DFT results

Y27Ge53 [C2]; DFT-LDA; calculated density 6.29 g/cm^3; E_compound − E_competing phases 44 meV/atom; density of states at the Fermi level 0.27 per eV per atom
RaAg2GeS4 [Ama2]; r²SCAN+rVV10; net magnetization 0.00 μB per atom
TaMoB2 [Amm2], (001) surface; r2SCAN meta-GGA; surface formation energy 3.56 J/m2
Zr10Al29 [C2/m], NM calculation; r2SCAN meta-GGA; heat of formation -0.49 eV per atom
MgS (magnesium monosulfide) [P6_3/mmc]; r2SCAN meta-GGA; cell volume per atom 17.6 A^3/atom [experiment: MgS (Fm-3m): volume 17.61 Å³/atom (diffraction)]
Li2SrSiSe4 [I-42m]; r2SCAN meta-GGA; cell volume per atom 23.7 A^3/atom
Zn3N2 [P63mc]; r2SCAN meta-GGA; calculated density 5.76 g/cm^3; E_compound − E_competing phases 55 meV/atom; E_coh 2.77 eV per atom [experiment: Zn3N2 (cubic D5_3 type, Ia-3): density 6.22 g/cm³]
Lu6Zr21C26 [Fm-3m]; r2SCAN meta-GGA; heat of formation -0.88 eV per atom
Sc7AlO12 (11-20) surface [R-3]; r2SCAN meta-GGA (remark: may be polar); surface formation energy 1.78 J/m2
Pd5AlSi [P4/mmm]; r2SCAN meta-GGA; K0 181 GPa
Ba9Sb2Te6 [P-31m]; HSE06 hybrid DFT; calculated energy gap 1.32 eV
Cd2OSe [I-42d]; HSE06 hybrid DFT; calculated minimum direct band gap 0.84 eV; calculated band gap in the presence of spin-orbit coupling 0.81 eV; calculated density 6.14 g/cm^3; E_compound − E_competing phases 63 meV/atom
AlGeH3CO3 [R-3]; r²SCAN+D4; modulus of elasticity in shear 24 GPa; elastic modulus (E) 58 GPa
Sc2V2O7 [Fd-3m]; r²SCAN+U; modulus of elasticity in shear 102 GPa; elastic modulus (E) 265 GPa
Cs2Cd2O3 [P21/c]; r2SCAN meta-GGA; modulus of elasticity in shear 22 GPa; elastic modulus (E) 58 GPa
LiOH·H2O [C222_1]; HSE06 hybrid DFT; calculated minimum direct band gap 6.77 eV
Li2HfAl (111) surface [F-43m]; r2SCAN meta-GGA; surface formation energy 0.86 J/m2
Cs6AlSb3 [P6_3/mmc]; r²SCANh; heat of formation -0.59 eV per atom
NaBa3CaB3N6 (41-50) surface [R-3m]; r2SCAN meta-GGA (remark: may be polar); surface formation energy 0.91 J/m2
YAsO3 [Pnma]; HSE06 hybrid DFT; heat of formation -2.46 eV per atom
SrCaHf2O6 (110) surface [P4_2/nmc]; r²SCAN+rVV10; surface formation energy 1.69 J/m2
ZnAl16Sn7O32 [Pm]; r²SCANh; heat of formation -2.69 eV per atom
MnCoSn [P4/nmm]; r2SCAN meta-GGA; heat of formation -0.05 eV per atom
LaSbSe4 [P2_1/m]; r²SCAN+D4; calculated density 6.34 g/cm^3; E_compound − E_competing phases 101 meV/atom; density of states at the Fermi level 0.15 per eV per atom
Cd(NH3)2F2 [C2/m]; r²SCAN+D4; net magnetization 0.00 μB per atom
Fe2Co3Pd6Sn [P4/mmm]; r2SCAN meta-GGA; K0 181 GPa
CuAl2PN4 [Pmn21], (230) surface; r2SCAN meta-GGA; surface formation energy 1.97 J/m2
Hf2GaB2Bi [Imm2]; GGA-PBEsol; cell volume per atom 15.9 A^3/atom
Ca5TeSe4 [R-3m]; r²SCAN+rVV10; cell volume per atom 26.9 A^3/atom
TaTe2 (tantalum(IV) telluride) [R3m]; r²SCAN+rVV10; maximum local magnetic moment 0.46 μB; Js 0.00 T; ferromagnetic stabilization energy relative to the lowest competing magnetic order -13 meV per magnetic atom
Y3Cu2Al9 (012) surface [Immm]; r2SCAN meta-GGA; work function 3.91 eV
Co2TaAl [Fm-3m]; r2SCAN meta-GGA; maximum local magnetic moment 1.18 μB; Js 0.45 T; spin polarization ratio at the Fermi energy (absolute value) 100 %; ferromagnetic stabilization energy relative to the lowest competing magnetic order 132 meV per magnetic atom [experiment: ordered moment 0.75 μB (for Co), saturation moment per atom 0.375 μB]